Compound & Symmetry & Case & Method & Remark & top zone-centre optical mode [1/cm] & expt. \\
\hline
wurtzite gallium mononitride & - & -2% uniaxial deformation along [1-100] & GGA-PBEsol & without LO-TO splitting & 683 & unstrained GaN (P63mc): highest zone-centre phonon 692 cm⁻¹ (300 K, inelastic x-ray scattering) \\
Ru7Ni & P4/mmm & - & GFN1-xTB (tight binding) & doubtful: it relaxed to a cell whose proportions differ from the given one's by over 8%; without LO-TO splitting & 122 & - \\
MgCdZnO3 & P3m1, No. 156 & +1.5% uniaxial deformation along [1-100] & CHGNet 0.3.0 (machine-learned potential) & without LO-TO splitting & 524 & - \\
ordered W0.5Mo0.5 & Cmme, No. 67 & - & SevenNet-0 (machine-learned potential) & without LO-TO splitting & 162 & - \\
gamma-TiCu & P4/nmm & - & EAM (force field) & without LO-TO splitting & 267 & - \\
ScInN2 & R-3m & at 6 GPa & r2SCAN meta-GGA & without LO-TO splitting & 622 & - \\
ordered In0.75Ga0.25P & Cm, No. 8 & fixed In3GaAs4 cell & GGA-PBEsol & without LO-TO splitting & 301 & - \\
PrFeS3 & Pm-3m & - & PET-OMat-S (machine-learned potential) & without LO-TO splitting & 344 & - \\